Computed values

formula	space group	system	functional	remark	result	measured
MgZnSiO4	C2/m	Ge substituting for Si, 1 in 4	r2SCAN	-	calculated widest gap near the Fermi level 3.674 eV; calculated gap between filled and empty levels 3.674 eV	-
cubic F6 Hf1 Mn1	No. 225	neutral Hf antisite on the Mn site (Hf_Mn), 32 atoms per supercell	TASK	doubtful: the run may have ended in a false, metastable or unconverged electronic or spin state	calculated widest gap near the Fermi level 4.361 eV; calculated gap between filled and empty levels 0.000 eV	-
LiNiSO4F	P-1	-	HSE06	-	calculated widest gap near the Fermi level 5.658 eV; calculated gap between filled and empty levels 5.658 eV; largest spin moment on one atom 1.788 μB	-
Bi2SiO5	Cmc21	-	GW (G0W0@HSE06)	-	calculated widest gap near the Fermi level 4.485 eV; calculated gap between filled and empty levels 4.485 eV	-
cubic Ba2 O6 Sn1 Ti1	No. 225	substitutional Se on the O site (Se_O), substitution level 1/24	HSE03	-	calculated widest gap near the Fermi level 3.217 eV; calculated gap between filled and empty levels 3.217 eV	-
orthorhombic O8 V2 Zn3	No. 64	substitutional Ti on the vanadium site (Ti_V), substitution level 1/4	DD-r2SCANH	doubtful: a hybrid seldom loses a moment, so this one has probably kept a false state from its start	calculated widest gap near the Fermi level 4.041 eV; calculated gap between filled and empty levels 0.000 eV; net spin moment of the cell 0.000 μB; largest spin moment on one atom 0.156 μB	undoped O8 V2 Zn3 (Cmce): band gap = 2.96 eV (powder, UV-vis absorption edge with integrating sphere)
monoclinic Al4 B1 Ga3 N8	No. 8	neutral N monovacancy (V_N) (site 2 of 6), 48 atoms per supercell	HSE06	-	calculated widest gap near the Fermi level 2.427 eV; calculated gap between filled and empty levels 0.995 eV; net spin moment of the cell 1 μB; largest spin moment on one atom 0.074 μB	-
alpha-PbO2-type SnO2	Pbcn	Au substituting for Sn, 12.5% Au	DSH	-	calculated widest gap near the Fermi level 3.003 eV; calculated gap between filled and empty levels 3.003 eV; net spin moment of the cell 1 μB; largest spin moment on one atom 0.397 μB	SnO2 (Pbcn): band gap = 3.74 eV (film, optical transmission)
trigonal Ga5 In3 Se7 Te1	No. 156	neutral In monovacancy (V_In) (site 2 of 3), 48 atoms per supercell	r2SCAN+D4	-	calculated widest gap near the Fermi level 0.441 eV; calculated gap between filled and empty levels 0.000 eV	-
chalcopyrite CuAlS2	No. 122	-	HSE06	-	calculated widest gap near the Fermi level 3.172 eV; calculated gap between filled and empty levels 3.172 eV	band gap = 3.49 eV (chalcopyrite)
trirutile-type MgTa2O6	-	substitutional Ru on the Ta site (Ru_Ta), substitution level 1/8	r2SCAN+D3(BJ)-ATM	-	calculated widest gap near the Fermi level 1.373 eV; calculated gap between filled and empty levels 1.373 eV	undoped MgTa2O6 (P42/mnm): band gap = 4.28 eV (absorption edge in optical transmission)
BaRuSbO6	P312	-	B3PW91	-	calculated widest gap near the Fermi level 2.107 eV; calculated gap between filled and empty levels 2.107 eV; largest spin moment on one atom 2.093 μB	-